Simulation summary

## θ-Al2O3 in C2/m, +1.5% uniaxial strain along [010]
PBE0@PBE results
calculated bandgap: 6.9 eV
lab value: unstrained Al2O3 (θ, C2/m): band gap = 7.4 eV

## copper manganese fluoride Cu$_3$MnF$_6$ in R$\bar{3}$, no. 148
PBE+U results
highest spin moment of any atom: 4.670 Bohr magnetons

## ordered InGa$_{0.5}$Al$_{0.5}$O$_3$ in R3, no. 146, under 2.5 GPa
MACE-MPA-0+D3(BJ) (machine-learned potential) results
volume: 11 Å³ per atom

## Ba2Sb in I4/mmm
vdW-DF2 results
electronic density of states near the Fermi level (within about 0.2 eV): 0.499 states/eV per atom

## α2-trititanium aluminide
DFT-PBEsol results
volume: 16 Å³ per atom
lab value: volume = 16.72 Å³/atom (300 K, diffraction)

## GaSbSe$_3$, isolated sheet
DFT-PBE results
average nearest-neighbor distance: 2.701 Å
out-of-plane distance between the outermost atoms: 6.467 Å
cell parameter a: 3.912 Å
average nearest-neighbor distance at the 6-coordinate Ga site: 2.699 Å

## antimony (Sb) in P6$_3$/mmc, no. 194
PBE+D3(BJ) results
crystal density: 7.827 g/cm^3
average nearest-neighbor distance: 3.254 Å
cell parameter a: 3.387 Å
lattice parameter c: 5.201 Å
shortest interatomic distance involving Sb: 3.254 Å
lab value: a = 3.33, c = 5.23 Å (diffraction); Sb (R-3m): density = 6.7 g/cm³ (cast)

## ordered Sc$_{0.5}$Ga$_{0.25}$Al$_{0.25}$N in P4/mmm, no. 123
DFT-PBEsol results
single-crystal elastic constant C33: 374.2 GPa
single-crystal elastic constant C44: 175.0 GPa
Poisson's ratio ν$_H$ in the Hill approximation: 0.206
longitudinal sound speed in the polycrystalline material: 9.328 km/s
aggregate shear-wave velocity V$_S$: 5.676 km/s
elastic Debye temperature θ$_D$: 860.7 K

## lead hafnium titanium oxide Pb$_3$HfTi$_2$O$_9$ in Cmmm, no. 65, under 2 GPa
DFT-PBEsol results
calculated bandgap: 1.9 eV

## magnesium metatitanate (MgTiO$_3$) in C2/m, no. 12
DFT (LDA) results
calculated bandgap: 3.5 eV
lab value: MgTiO3 (geikielite, R-3): band gap = 3.7 eV

## CuHgO2 in P3m1
DFT-PBEsol results
wavenumber of the lowest-lying optical phonon at the Brillouin zone centre (negative if imaginary): 30.27 cm⁻¹

## CuSbCl$_2$I$_2$ in P3m1, no. 156, under 3 GPa
PBE+D3(BJ) results
volume: 25 Å³ per atom

## titanium niobium nitride Ti$_2$NbN$_3$ in P$\bar{3}$m1, no. 164, (0001)-plane biaxial strain: -1%
PET-OMat-S (machine-learned potential) results
volume: 10 Å³ per atom

## cobalt nickel silicide Co$_3$NiSi$_8$ in Pmmm, no. 47, (001)-plane biaxial strain: +1%
DFT (LDA) results
remark: doubtful: the average over energy may be far from the value at the Fermi level itself, and can even change the other way
electronic density of states near the Fermi level (within about 0.4 eV): 0.274 states/eV per atom

## lutetium yttrium oxide LuYO$_3$ in P3m1, no. 156, (0001)-plane biaxial strain: -1%
GW (G0W0 from PBE) results
remark: doubtful: the result may have an error that comes from the set-up or the analysis
calculated bandgap: 4.3 eV

## orthorhombic zinc germanium nitride in Pna2$_1$, no. 33, (001)-plane biaxial strain: +4.5%
DFT-PBEsol results
electron effective mass m*: 0.15 mₑ

## lithium tantalum vanadium oxide Li$_2$TaVO$_6$ in R3, no. 146
DFT-PBE results
E$_{form}$: -2.5 eV per atom

## YLuSc2O6 in P-6m2, on the lattice of LaYSc2O6
r2SCAN0 results
calculated direct band gap: 5.803 eV

## SnS2, sheet
DFT-PBE results
EA: 5.2 eV

## copper gallium oxide (CuGaO$_2$) in P6$_3$/mmc, no. 194, in the unit cell of CuAlO$_2$
DFT-PBEsol results
average nearest-neighbor distance: 1.835 Å
average nearest-neighbor distance at the 6-coordinate Ga site: 1.936 Å

## copper cadmium titanium selenide Cu$_2$CdTiSe$_4$ in I$\bar{4}$2m, no. 121
DFT-r2SCAN results
wavenumber of the lowest-lying optical phonon at the Brillouin zone centre (negative if imaginary): 49.66 cm⁻¹

## Ge$_5$Si in P3m1, no. 156
DFT-PBEsol results
wavenumber of the lowest-lying optical phonon at the Brillouin zone centre (negative if imaginary): 54.90 cm⁻¹

## thortveitite-type zinc pyrovanadate, [100] axis strained uniaxially by -1.2%
DFT (LDA) results
calculated direct band gap: 1.960 eV

## CsCrP2Se7 in C2, +1% uniaxial strain along [100]
DFT (LDA) results
highest spin moment of any atom: 2.650 Bohr magnetons

## ordered Mg$_{0.5}$Zn$_{0.5}$S$_{0.5}$Se$_{0.5}$ in P3m1, no. 156, (0001)-plane biaxial strain: +2%
DFT-PBE results
electron effective mass m*: 0.20 mₑ

## ordered LaAg$_2$Mg$_{0.5}$Cd$_{0.5}$ in P4/mmm, no. 123
optB88-vdW results
E$_{form}$: -0.3 eV per atom

## CsKSiF$_6$ in F$\bar{4}$3m, no. 216, [110] axis strained uniaxially by -0.75%
DFT (LDA) results
calculated direct band gap: 6.907 eV

## BaSrZn2Ge2 in P-6m2
MACE-MPA-0 (machine-learned potential) results
wavenumber of the lowest-lying optical phonon at the Brillouin zone centre (negative if imaginary): 60.62 cm⁻¹

## ordered Zn$_2$Ge$_{0.5}$Si$_{0.5}$O$_4$ in I$\bar{4}$, no. 82, [110] axis strained uniaxially by +2%
HSE03 results
calculated direct band gap: 3.886 eV

## cubic BaZrO3 in Pm-3m
DFT (LDA) results
volume: 14 Å³ per atom
lab value: volume = 14.73 Å³/atom (diffraction)

## rock-salt ZrN in Fm-3m
DFT-PBEsol results
volume: 12 Å³ per atom
lab value: volume = 11.99 Å³/atom (diffraction)

## HgZnAsI in P3m1, no. 156
PET-MAD-S 1.6+D3(BJ) (machine-learned potential) results
volume: 29 Å³ per atom